First-principles data

Within DFT-LDA, orthorhombic FeCoNi [Imm2] (under biaxial strain of +2% in the (001) plane) is found to have a magnetization M of 1.61 μB per atom. Experimentally, unstrained Fe0.3333Co0.3333Ni0.3333 (alloy, Fm-3m) has a saturation moment per atom of 1.7 μB (5 K, SQUID magnetometry).

orthorhombic HfGe2NbO8 [C222] (uniaxial strain ∥ [010]: +2.4%) was studied in PET-OMat-S (machine-learned potential), where its strain energy equals 3.445 meV atom⁻¹ and its axial stress under uniaxial loading (tensile positive) equals 3.535 GPa.